Task: estimate the HSE result for the (100) facet of Zr₂PdAl₂ (P4/mbm) (12.9 Å film) (remark: doubtful: it includes the strain energy of another functional's geometry).
Answer: surface energy 2.0 J/m²

Q: What does r²SCAN+D3(BJ)-ATM give for the (100) facet of β-zirconium monosilicide (Cmcm) (9.3 Å film)?
A: The work function is 4.0 eV.

Task: estimate the HISS result for the (11-20) facet of BaMnPtO₆ (P312) (5.1 Å film) (remark: doubtful: the cells may be in different spin or electronic states, so their differences needn't come from the stated change).
Answer: largest spin moment on one atom 1.872 μB

Task: estimate the r²SCAN+D3(BJ) result for Sb₃AsP₁₂ (R3m) (remark: doubtful: it includes the strain energy of another functional's geometry).
Answer: energy of mixing from AsP3 and SbP3 in the R3m structure 3.898 meV/atom

Task: estimate the r²SCAN result for a P substitutional on C in HfZr₂CN₂ (I4/mmm) (1 in 5).
Answer: density of states within about 0.4 eV of the Fermi level 0.278 states/eV per atom

Task: estimate the HSE result for Cl substituting for Se in Pd5HgSe (P4/mmm) (1 in 4) (remark: doubtful: it includes the strain energy of another functional's geometry).
Answer: substitution energy 2.1 eV

Task: estimate the r²SCAN result for a neutral missing Ru atom (next to 7 Al, 6 Ru and 1 Ta) in TaRu₆Al₅ (Cmmm) (36-atom cell).
Answer: density of states within about 0.4 eV of the Fermi level 0.593 states/eV per atom

Q: What does DFT-LDA give for the (001) facet of epsilon-dititanium nitride (P4₂/mnm) (7.5 Å film)?
A: The density of states within about 0.2 eV of the Fermi level is 1.060 states/eV per atom.

Q: What does vdW-DF2 give for a Cd substitutional on Al (site 1 of 3) in TiRu₆Al₅ (C2/m) (1 in 15) (remark: doubtful: it includes the strain energy of another functional's geometry)?
A: The substitution energy is 3.2 eV.

Q: What does PET-OMAD-S (machine-learned potential) give for Zr₂VMo₂Ir (Cmcm)?
A: The shear modulus (Hill average) is 58.19 GPa, the Young's modulus (Hill average) is 157.9 GPa, the highest zone-centre vibration of the computed cell is 318.8 cm⁻¹, the energy of mixing from Zr2V3Ir and Zr2Mo3Ir in the P63/mmc structure is -25.90 meV/atom, the Poisson's ratio (Hill average) is 0.356 and the longitudinal speed of sound in a polycrystal is 5.069 km/s.

Task: estimate the PBE0@PBE result for the (001) facet of wolframite-type magnesium wolframate (4.9 Å film).
Answer: calculated smallest direct gap 7.027 eV
In experiments on MgWO4 (P2/c), the optical gap is 4.17 eV (at an unstated temperature, by ultraviolet–visible spectroscopy, on a sample made by solid-state reaction).

Q: What does r²SCAN+rVV10 give for MgNi4As2 (P42/mnm)?
A: The density of states within about 0.4 eV of the Fermi level is 0.584 states/eV per atom.

Q: What does r²SCAN give for the (110) surface of MgNbZn2 (P4/mmm) (4.1 Å film)?
A: The mean distance to the nearest neighbour is 2.697 Å, the distance between the film's outermost nuclei is 2.815 Å and the shortest distance between two atoms is 2.680 Å.

Q: What does r²SCAN give for Sc₅In₂Al (I4/mmm)?
A: The formation energy is -0.4 eV per atom.

Task: estimate the r²SCAN result for the (010) facet of AgSbSe (Pnma) (4.3 Å film).
Answer: electron affinity 4.6 eV

Task: estimate the HSE result for Ba7F12Cl2 (P-6).
Answer: calculated widest gap near the Fermi level 7.591 eV and calculated gap between filled and empty levels 7.591 eV

Task: estimate the DFT-LDA result for the (100) facet of ZrMnPt₂ (I4/mmm) (6.0 Å film).
Answer: net magnetic moment 1.0 μB per atom

Q: What does HSE give for the (11-20) surface of Ni2CuAl4 (R3m) (4.1 Å film) (remark: doubtful: it includes the strain energy of another functional's geometry)?
A: The surface energy is 1.4 J/m².

Q: What does GGA-PBEsol give for a W substitutional on Nb in L12 NbRu₃ (1 in 8)?
A: The substitution energy is 0.3 eV.

Task: estimate the HSE06+BSE result for CdHfTiO₅ (Cmc2₁).
Answer: binding energy of the lowest direct exciton 0.884 eV, energy of the lowest bright exciton 3.888 eV, onset of strong absorption (10 per μm) 3.886 eV, reflectance at 589 nm 14.35 % and refractive index at 589 nm 2.220

Task: estimate the PET-OMAD-S+D3(BJ) (machine-learned potential) result for Rb₂NaIrCl₆ (P-3m1).
Answer: formation energy -1.5 eV per atom

Task: estimate the GGA-PBEsol result for CsKAs₃ (Fmmm).
Answer: formation energy -0.4 eV per atom

Q: What does MACE-MPA-0 (machine-learned potential) give for Ca₃Nb₃Ir₆AlZn₂ (F222)?
A: The bulk modulus is 105 GPa.

Task: estimate the r²SCAN+SOC result for K4TlInCl6 (C2/m).
Answer: formation energy -1.8 eV per atom